Q: What does PBEsol give for Mg$_2$TaMoO$_6$ [R3] (remark: not the ground state)?
A: The lattice constant a is 5.202 Å and the lattice constant c is 14.03 Å.

Q: What does PBEsol give for Li$_2$O [R$\bar{3}$m] (+1.6% biaxial strain in the (111) plane)?
A: The lattice constant a is 3.294 Å and the lattice constant c is 7.874 Å.

Q: What does r2SCAN give for a tungsten dopant on a rhenium site in Re$_2$RuB$_2$ [P4/mbm] (W doping level: 25%)?
A: The lattice constant a is 5.490 Å, the lattice constant c is 3.618 Å, the mean distance from the doped site to its 15 nearest neighbours is 2.653 Å and the change in volume per atom is 0.868 %.

Q: What does PBE give for CuIr2S4 [I41/amd]?
A: The lattice constant a is 7.023 Å and the lattice constant c is 9.932 Å.
When it is measured, a = 6.864, c = 10.026 Å (10 K, diffraction).

Q: What does PBEsol give for mohite (Cu$_2$SnS$_3$)?
A: The lattice constant a is 6.606 Å, the lattice constant b is 11.44 Å, the lattice constant c is 6.629 Å, the density is 4.817 g/cm³, the mean distance to the nearest neighbour is 2.299 Å and the β of the conventional cell is 109.7 °.
As measured, it has a = 6.65, b = 11.53, c = 6.66 Å (powder, on the paper's own axes) and a density of 4.708 g/cm³ (monoclinic, single crystal, X-ray density).

Task: estimate the LDA result for InAlO$_3$ [R3c].
Answer: lattice constant a 5.110 Å, lattice constant c 13.21 Å, density 6.332 g/cm³, mean distance to the nearest neighbour 1.920 Å and shortest distance between two atoms 1.878 Å

Q: What does r2SCAN give for a selenium dopant on a carbon site in TiTaCN [R3m] (site fraction 1/7)?
A: The lattice constant a is 3.147 Å, the lattice constant c is 15.37 Å, the mean distance from the doped site to its 6 nearest neighbours is 2.496 Å and the change in volume per atom is 5.254 %.

Task: estimate the PBE result for Ga$_4$AlPAs$_4$ [P1].
Answer: lattice constant a 4.025 Å, lattice constant b 4.027 Å and lattice constant c 16.60 Å

Task: estimate the PBE result for Cu$_2$InAlO$_4$ [C2/m].
Answer: lattice constant a 11.69 Å, lattice constant b 3.095 Å, lattice constant c 5.480 Å, density 5.634 g/cm³, mean distance to the nearest neighbour 1.919 Å and β of the conventional cell 98.24 °

Task: estimate the rev-vdW-DF2 result for MnTiI$_6$ [R3].
Answer: lattice constant a 6.999 Å, lattice constant c 19.67 Å, density 5.159 g/cm³, mean distance to the nearest neighbour 2.771 Å and mean spacing of the layers 6.558 Å

Task: estimate the PBEsol result for RuO$_2$ [P4$_2$/mnm].
Answer: lattice constant a 4.461 Å, lattice constant c 3.088 Å, density 7.191 g/cm³, mean distance to the nearest neighbour 1.931 Å and shortest distance between two atoms 1.931 Å
Experiment gives it a = 4.51, c = 3.11 Å (tetragonal) and a density of 6.97 g/cm³ (tetragonal, relative density).

Task: estimate the PBEsol result for a (100) film of BaZn2Sn2 (about 7 Å thick).
Answer: lattice constant a 4.723 Å, lattice constant b 11.07 Å, mean distance to the nearest neighbour 2.883 Å and height between the outermost atoms 5.104 Å

Q: What does rev-vdW-DF2 give for TaMoTe4 [P-6m2]?
A: The lattice constant a is 3.606 Å and the lattice constant c is 13.89 Å.

Task: estimate the LDA result for In substituting for Ge in Ge3Si3N8 [R3] (1 in 6).
Answer: lattice constant a 9.455 Å, lattice constant c 5.798 Å, mean distance from the doped site to its 4 nearest neighbours 2.036 Å and change in volume per atom 3.115 %

Q: What does rev-vdW-DF2 give for a bismuth dopant on a molybdenum site in WMoTe$_4$ [P$\bar{6}$m2] ((0001)-oriented, in-plane biaxial strain of -1.5%, 1 of 4 sites doped)?
A: The lattice constant a is 3.496 Å, the lattice constant c is 14.77 Å, the mean distance from the doped site to its 6 nearest neighbours is 3.048 Å and the change in volume per atom is 4.285 %.

Q: What does PBE give for Ni$_2$GeSi [Pmn2$_1$]?
A: The lattice constant a is 3.399 Å, the lattice constant b is 5.326 Å, the lattice constant c is 5.735 Å, the density is 6.976 g/cm³, the mean distance to the nearest neighbour is 2.322 Å and the shortest distance between two atoms is 2.279 Å.

Q: What does PBEsol give for a silicon dopant on a nitrogen site (site 2 of 2) in Sc$_2$AlN$_3$ [Immm] (-1.5% biaxial strain in the (001) plane (cubic {110}), 6.67% Si substitution)?
A: The lattice constant a is 3.015 Å, the lattice constant b is 4.353 Å, the lattice constant c is 9.473 Å, the mean distance from the doped site to its 6 nearest neighbours is 2.368 Å and the change in volume per atom is 2.714 %.

Q: What does PBEsol give for the indium gallium aluminum nitride InGaAl₂N₄ [#6]?
A: The lattice constant a is 5.253 Å, the lattice constant b is 3.219 Å and the lattice constant c is 5.616 Å.

Q: What does LDA give for chalcopyrite-type ZnGeP$_2$?
A: The lattice constant a is 5.375 Å, the lattice constant c is 10.64 Å, the density is 4.322 g/cm³, the mean distance to the nearest neighbour is 2.318 Å and the mean distance from Ge to its 4 nearest neighbours is 2.322 Å.
In the lab, ZnGeP2 (I-42d) shows a = 5.465, c = 10.708 Å (chalcopyrite, single crystal) and a density of 4.17 g/cm³ (chalcopyrite).

Task: estimate the PBE result for Ga$_2$AlAs$_2$P [I$\bar{4}$m2].
Answer: lattice constant a 4.003 Å, lattice constant c 17.00 Å, density 4.234 g/cm³, mean distance to the nearest neighbour 2.440 Å and mean distance from As to its 4 nearest neighbours 2.472 Å

Q: What does PBEsol give for a zinc dopant on an indium site (site 1 of 4) in Au$_2$In$_2$SnSb [Pmm2] (site fraction 1/8)?
A: The lattice constant a is 4.639 Å, the lattice constant b is 4.683 Å, the lattice constant c is 13.22 Å, the mean distance from the doped site to its 10 nearest neighbours is 3.064 Å and the change in volume per atom is -1.671 %.

Q: What does PBE+D3(BJ) give for a titanium dopant on an aluminum site in AlBNP [P$\bar{6}$m2] (12.5% Ti-doped, at a (0001) biaxial strain of +1.5% (ordered structure's axes))?
A: The lattice constant a is 3.208 Å, the lattice constant c is 6.243 Å, the mean distance from the doped site to its 3 nearest neighbours is 1.900 Å and the change in volume per atom is -3.156 %.

Q: What does PBEsol give for Hf$_5$ZrN$_6$ [C2/m]?
A: The lattice constant a is 5.513 Å, the lattice constant b is 9.554 Å, the lattice constant c is 5.510 Å and the β of the conventional cell is 109.5 °.

Q: What does PBE give for a chromium dopant on a manganese site in Sr$_2$MnFeO$_6$ [Fm$\bar{3}$m] (site fraction 1/4) (remark: doubtful)?
A: The lattice constant a is 7.708 Å, the mean distance from the doped site to its 6 nearest neighbours is 1.892 Å and the change in volume per atom is -0.155 %.

Task: estimate the PBEsol result for As substituting for S in Se3S [P31] (1 in 9).
Answer: lattice constant a 8.125 Å, lattice constant c 4.939 Å, mean distance from the doped site to its 2 nearest neighbours 2.476 Å and change in volume per atom -1.246 %

Task: estimate the r2SCAN result for Ti$_5$VN$_6$ [C2/m].
Answer: lattice constant a 13.01 Å, lattice constant b 2.984 Å, lattice constant c 5.960 Å, density 5.519 g/cm³, mean distance to the nearest neighbour 2.087 Å and β of the conventional cell 103.2 °

Q: What does PBEsol give for Li$_2$PdIn [F$\bar{4}$3m]?
A: The lattice constant a is 6.305 Å, the density is 6.232 g/cm³, the mean distance to the nearest neighbour is 2.730 Å and the shortest distance between two atoms is 2.730 Å.

Task: estimate the PBEsol result for Cd$_2$ZnS$_2$Te [P1].
Answer: lattice constant a 4.174 Å, lattice constant b 7.932 Å, lattice constant c 9.961 Å, density 5.217 g/cm³, mean distance to the nearest neighbour 2.480 Å and mean distance from S to its 4 nearest neighbours 2.479 Å

Task: estimate the PBEsol result for a tellurium dopant on a chlorine site (site 2 of 2) in Ca$_6$As$_2$Cl$_3$Br$_3$ [P$\bar{4}$m2] (site fraction 1/6).
Answer: lattice constant a 5.818 Å, lattice constant c 11.56 Å, mean distance from the doped site to its 4 nearest neighbours 3.008 Å and change in volume per atom 1.400 %

Task: estimate the PBEsol result for MgZnO2 [Cm].
Answer: lattice constant a 11.70 Å, lattice constant b 3.268 Å, lattice constant c 5.610 Å, density 4.271 g/cm³, mean distance to the nearest neighbour 1.967 Å and β of the conventional cell 118.1 °

Task: estimate the r2SCAN+rVV10 result for Pt3S2Se4 [C2/m].
Answer: lattice constant a 12.47 Å, lattice constant b 3.663 Å and lattice constant c 8.294 Å

Q: What does r2SCAN give for B2 RuTi [Pm$\bar{3}$m]?
A: The lattice constant a is 3.070 Å.
Measurements on RuTi (Pm-3m) find a = 3.06 Å (CsCl type).